Simulation summary

half-Heusler yttrium platinum antimonide, -1% (001) biaxial strain | DFT-LDA | calculated smallest direct gap 0.293 eV; vs observed: unstrained YPtSb (F-43m): band gap 0.16 eV (high-temperature resistivity)
Mo2S2SeTe (P3m1, trigonal), -3% biaxial strain in (0001), no Poisson relaxation | DFT-LDA | calculated smallest direct gap 1.111 eV
delta-MoN (P63mc), started as P63mc | PET-OMAD-S (machine-learned potential) | average volume per atom 10 A^3/atom; vs observed: volume 10.01 Å³/atom (diffraction)
spinel CdCr2S4 (Fd-3m), +2.25% biaxial strain in the (001) plane | PET-OMat-S (machine-learned potential) | average volume per atom 20 A^3/atom; vs observed: unstrained CdCr2S4 (Fd-3m): volume 19.05 Å³/atom (diffraction)
SnGeO2 (Cm) | rev-vdW-DF2 | formation energy per atom -1.2 eV atom⁻¹
TiVSi2 (Pmmm) | DFT (PBEsol) | density of electronic states g(E) within roughly 0.2 eV on either side of the Fermi level 0.686 states/eV per atom | Fermi-surface average of vF 3.688 10⁵ m/s
Co2Ni3Cu2 (Cm, monoclinic), uniaxial strain ∥ [001]: +1.6% | EAM (force field) | strain energy 1.168 meV per atom | uniaxial stress (tension positive) 2.067 GPa
Mg4GeSiO8 (F-43m, cubic) | MACE-MPA-0 (machine-learned potential) | polycrystalline longitudinal sound velocity 8.761 km s⁻¹ | shear sound speed (polycrystalline) 5.148 km s⁻¹ | θD from elastic constants 784.8 K
Na3VAs2Cl2 (Fmm2, orthorhombic) | DFT (PBE) | average volume per atom 30 A^3/atom
AgZnH3 (Pm-3m) | DFT (PBE) | average volume per atom 10 A^3/atom
Pd3Fe (P4/mmm, tetragonal) | DFT (r2SCAN) (remark: not the ground state) | density of electronic states g(E) within roughly 0.4 eV on either side of the Fermi level 0.786 states/eV per atom | max. atomic spin moment ms 3.634 Bohr magnetons; vs observed: Pd3Fe (Pm-3m): ordered moment 3 μB (for Fe, neutron diffraction)
β-platinic oxide (Pnnm, orthorhombic) | DFT (PBE) (remark: without LO-TO splitting) | top zone-centre optical mode 669 cm^-1; vs observed: PtO2 (α, P-3m1): highest zone-centre phonon 560 cm⁻¹ (Eg, highest of Raman-active modes only, Raman scattering)
wurtzite SiGe | DFT (PBE) | CBM effective mass 0.13 m_e
HfFe2 (Fd-3m, cubic), ferromagnetically ordered | DFT (PBE) | net spin moment 1.0 μB per atom; vs observed: HfFe2 (Fd-3m): net moment 1.12 μB/atom (at 4.2 K)
anatase titanium(IV) oxide (I41/amd, tetragonal) | GW (G0W0 from PBE) | calculated smallest direct gap 3.852 eV; vs observed: smallest direct gap 3.5 eV (anatase)
ilmenite MnNiO3 (R-3, rhombohedral) | PBE+U | net spin moment 0.2 μB per atom; vs observed: saturation moment per atom 0.088 μB (298 K, room temperature, not ground state)
TiMo (Cmmm, orthorhombic), uniaxial strain ∥ [001]: +3% | DFT (r2SCAN) (remark: doubtful) | strain energy 6.557 meV per atom
BiSbS3, freestanding sheet | DFT-LDA | VBM depth below vacuum 6.4 eV
rocksalt sodium bromide | WC | calculated energy band gap 4.0 eV; vs observed: band gap 7.1 eV
Bi2FeNiO6 (R3) | PBE+U | formation energy per atom -1.5 eV atom⁻¹
3C-carborundum (F-43m, cubic) | DFT (PBEsol) | static dielectric constant 10; vs observed: static permittivity 10 (3C)
SnSiO4 (P2, monoclinic) | revTPSS | calculated energy band gap 3.0 eV
Na4TeO5 (P-1), at 8 GPa | DFT (PBE) | a 5.586 angstrom | b 5.564 angstrom | cell parameter along the c axis 8.374 angstrom | calculated density 4.326 g/cm³ | mean distance to the closest neighbouring atom 2.072 angstrom | smallest first-neighbour distance of oxygen 1.908 angstrom; vs observed: Na4TeO5 (P-1): a = 5.563, b = 5.714, c = 8.462 Å (on the paper's own axes)
CoRu2Ni (P-6m2, hexagonal) | PET-OMat-S (machine-learned potential) | softest optical mode frequency at q = 0 (negative if unstable) 114.6 cm^-1